Calculated properties

Zr2Mg2BaO7 (space group I4/mmm, #139)
functional: r²SCAN shifted to the HSE06 gap
long-wavelength index of refraction: 1.95
electronic part of the relative permittivity (εel): 3.79
refractive index at a wavelength of 589 nm: 1.98
static electronic birefringence: 0.024
589 nm birefringence: 0.030
Abbe no.: 39

Ti2CTe2 (space group P-3m1, #164)
functional: r²SCAN+rVV10
principal EFG component Vzz at the Ti site: -0.32 ×10²¹ V/m²
Ti quadrupolar asymmetry parameter ηQ: 0.00
unsigned quadrupole coupling constant (QCC) of Ti: 1.92 MHz
highest-frequency Ti NQR line: 0.411 MHz
principal EFG component Vzz at the C site: 0.00 ×10²¹ V/m²
principal EFG component Vzz at the Te site: -28.9 ×10²¹ V/m²

GdPSe3S (space group P-1, #2), Gd-155 Mossbauer data
functional: r²SCAN+rVV10
Gd isomer shift relative to the SmPd3 source: 0.56 mm/s
electric quadrupole interaction parameter eQV_zz for gadolinium: -3.58 mm/s
principal EFG component Vzz at the Gd site: -8.14 ×10²¹ V/m²
Gd quadrupolar asymmetry parameter ηQ: 0.46

Ag2Se (space group Pnma)
functional: HSE06
calculated bandgap energy: 0.28 eV
lab value: Ag2Se (P212121): band gap = 0.2 eV (polycrystal)

Ga2Pt4Y (space group P42/mnm, #136)
functional: r2SCAN
density of electronic states at εF: 0.32 per eV per atom

Zn8Pt2Rh (space group Immm, #71)
functional: r2SCAN
formation energy from the elements: -0.42 eV per atom

CuFeGe (space group P4/nmm, #129)
functional: r2SCAN
volume-normalized absorption cross section of a small nanosphere in water (400–700 nm): 15 μm²/μm³
volume-normalized absorption cross section of a small nanosphere in water (700–1350 nm): 6.4 μm²/μm³

Au6ZrY2 (space group C2/m, #12)
functional: r2SCAN
volume-normalized absorption cross section of a small nanosphere in water (400–700 nm): 18 μm²/μm³
volume-normalized absorption cross section of a small nanosphere in water (700–1350 nm): 6.6 μm²/μm³

TmN3O9 (space group P21/c, #14)
functional: r²SCAN+rVV10
shortest N–O distance: 1.22 Å
shortest Tm–O distance: 2.28 Å

MnThSe3 (space group Cmcm)
functional: HSE06
calculated bandgap energy: 1.38 eV

Zr6GeAs3P2 (space group C2/m)
functional: r2SCAN
Re(ε) at 633 nm: 3.2
Im(ε) at 633 nm: 15

LaCuMgS3 (space group P21/m)
functional: r2SCAN
effective mass of electrons: 0.59 m₀

Pb3Y (space group Pm-3m, #221)
functional: r2SCAN
shortest Y–Pb distance: 3.44 Å

CaAlF5 (space group Immm)
functional: r2SCAN
bulk modulus B0: 90 GPa

GaCu3F8 (space group P21, #4)
functional: r²SCAN+U
atomic volume: 12.0 A^3/atom

MnTl2Br4Cl2 (space group I4/mmm, #139)
functional: HSE06
maximum absolute local magnetic moment on Mn (atomic-sphere integration): 3.32 μB